GeSSe [Pmm2, No. 25] | rVV10 (remark: doubtful: it relaxed to a cell whose proportions differ from the given one's by over 8%) | volume: 24.9 Å³/atom
silver(II) sulphate (AgSO$_4$) [I-4, No. 82] | r2SCAN | volume: 13.5 Å³/atom
Ca$_3$Zn$_4$ [Immm, No. 71] | HSE06 | volume: 25.3 Å³/atom
Hf$_2$SnS$_6$ [P-31m, No. 162] | r2SCAN+D3(BJ) | volume: 22.8 Å³/atom
Y3Ga2SnGe [Cm] | r2SCAN+D3(BJ) | volume: 23.0 Å³/atom
Nb$_2$Pt$_3$ [Fmmm, No. 69] | r2SCAN | volume: 16.0 Å³/atom
BaBi$_2$O$_4$ [C2/m, No. 12] | PET-OMat-S+D3(BJ) (machine-learned potential) | volume: 19.3 Å³/atom
TaMoWAl [I4/mmm, No. 139] | HSEsol | volume: 15.9 Å³/atom
Cu2ZrS3 [Cm] | r2SCAN | volume: 17.7 Å³/atom
Cu$_2$SiS$_3$ [Cmc2$_1$, No. 36] | PBEsol | volume: 17.2 Å³/atom
H2HgNCl [Pmma] | LDA | volume: 13.8 Å³/atom
Y$_2$CF$_2$ [P-3m1, No. 164] | PBEsol | volume: 14.4 Å³/atom
Pt3Ir2Co [Cmmm] | r2SCAN | volume: 14.3 Å³/atom
Fr4OCl2 [I4/mmm] | PET-MAD-S 1.6 (machine-learned potential) | volume: 42.0 Å³/atom
MoW$_2$FeS$_4$ [P-1, No. 2] | MACE-MPA-0 (machine-learned potential) | volume: 16.9 Å³/atom
Mg$_6$STe$_3$Se$_2$ [C2/m, No. 12] | HSE06 | volume: 22.7 Å³/atom
VCl$_2$I [Cmcm, No. 63] | optPBE-vdW | volume: 29.1 Å³/atom
lithium hexafluoroplatinate(IV) (Li$_2$PtF$_6$) [P4$_2$/mnm, No. 136] | PBEsol | volume: 11.0 Å³/atom; vs experiment: volume 10.93 Å³/atom (150 K, diffraction)
MgCd4Se2Te3 [Cm] | HSE06 | volume: 32.3 Å³/atom
BeZn$_2$Te$_2$Se [Cm, No. 8] | PET-OMAD-S+D3(BJ) (machine-learned potential) | volume: 23.3 Å³/atom
Pt$_3$TiNi$_2$Al$_9$ [R3, No. 146] | PBEsol | volume: 15.6 Å³/atom
Ti$_2$Sn$_2$SSe$_7$ [Cm, No. 8] | r2SCAN+D3(BJ) | volume: 23.9 Å³/atom
Ir$_{12}$SnGe$_3$ [P-42m, No. 111] | PET-OMat-S (machine-learned potential) | volume: 15.0 Å³/atom
Na$_5$InO$_4$ [Pmmn, No. 59] | HSE06 | volume: 15.3 Å³/atom
LiMgPdSn-type CrFeCoGe | SevenNet-0 (machine-learned potential) | volume: 11.6 Å³/atom
Sc$_4$AsS$_2$ [Cmcm, No. 63] | PBEsol | volume: 18.5 Å³/atom
Ir$_2$PtNiSi$_4$ [Amm2, No. 38] | r2SCAN | volume: 13.3 Å³/atom
Rb$_6$Li$_2$Ag$_4$Bi$_3$Sb [Cm, No. 8] | MACE-MPA-0 (machine-learned potential) (remark: doubtful: it relaxed to a cell whose proportions differ from the given one's by over 8%) | volume: 36.9 Å³/atom
Al$_5$Ga$_3$As$_6$Sb$_2$ [Cm, No. 8] | MACE-MPA-0 (machine-learned potential) | volume: 25.0 Å³/atom
AuNiBi2 [P-3m1] | r2SCAN+rVV10 | volume: 22.1 Å³/atom
MgNb$_2$Rh$_3$ [P4/mmm, No. 123] | PET-OMAD-S (machine-learned potential) | volume: 15.2 Å³/atom
NaAg2Bi3ZrS8 [C2/m] | PBEsol | volume: 22.8 Å³/atom